DFT results

[PBE+U] monoclinic AgAlV3O8 in No. 8: magnetic moment per atom = 0.23 μB per atom
[r2SCAN] rhombohedral TiWCo4 in No. 166: magnetic moment per atom = 1.02 μB per atom
[LDA] tetragonal manganese monoxide in No. 119, -0.75% (001) biaxial strain: magnetic moment per atom = 0.00 μB per atom
[PBEsol] MnSn2 in I4/mcm, -2.25% biaxial strain in the (100) plane: magnetic moment per atom = 0.63 μB per atom
[PBE] cubic Fe5Ag5C2 in No. 216: magnetic moment per atom = 0.55 μB per atom
[r2SCAN] alpha-manganese(II) telluride, under uniaxial strain of -4.5% in the [0001] direction: magnetic moment per atom = 0.00 μB per atom
[optB88-vdW] monoclinic Co3Ni4Fe in No. 10: magnetic moment per atom = 1.22 μB per atom
[r2SCAN] Ba2FeNbO6 in P4/mmm, +3.6% uniaxial strain along [001], other dimensions held (remark: not the ground state): magnetic moment per atom = 0.47 μB per atom
[PBE+U] orthorhombic Tl4MnInF9 in No. 26: magnetic moment per atom = 0.33 μB per atom
[HSE06] monoclinic VTiNbO6 in No. 8: magnetic moment per atom = 0.22 μB per atom
[r2SCAN] Na4Ag2Fe3O6 in C2/c: magnetic moment per atom = 0.00 μB per atom
[PBE] orthorhombic Co3Al2GeO8 in No. 44, under uniaxial strain of -2.25% in the [100] direction: magnetic moment per atom = 0.09 μB per atom
[PBE] cubic CaRuO3 in Pm-3m, on the lattice of SrRuO3: magnetic moment per atom = 0.42 μB per atom
[LDA] L21 MnPt2Al, cell parameters taken from MnAu2Al: magnetic moment per atom = 1.05 μB per atom
[AM05] monoclinic H4CoO2BrCl in No. 8, AFM stacking of FM (001) layers: magnetic moment per atom = 0.00 μB per atom
[LDA] B2 PdMn in Pm-3m, +3% biaxial strain in the (110) plane: magnetic moment per atom = 0.00 μB per atom
[r2SCAN] LaYFe2O6 in P-3m1 (remark: not the ground state): magnetic moment per atom = 0.99 μB per atom
[PBE] cubic VFe3N in No. 221 (remark: doubtful): magnetic moment per atom = 0.51 μB per atom
[MS2] cubic manganese arsenide in No. 216: magnetic moment per atom = 1.91 μB per atom [measured: MnAs (hexagonal NiAs-type, P63/mmc): saturation moment per atom 1.725 μB (4.2 K)]
[PBE+U] rhombohedral Gd4Fe3B6 in No. 166: magnetic moment per atom = 1.99 μB per atom
[PBE+U] orthorhombic CsMn2F7 in No. 65: magnetic moment per atom = 0.00 μB per atom
[PBE] tetragonal CoAgCu6 in No. 123, -1% (001) biaxial strain: magnetic moment per atom = 0.14 μB per atom
[LDA (VWN)] cubic ferrous sulfide in No. 225 (remark: not the ground state): magnetic moment per atom = 1.25 μB per atom
[PBE] cubic tricobalt tetraoxide, -1.5% (001) biaxial strain: magnetic moment per atom = 0.00 μB per atom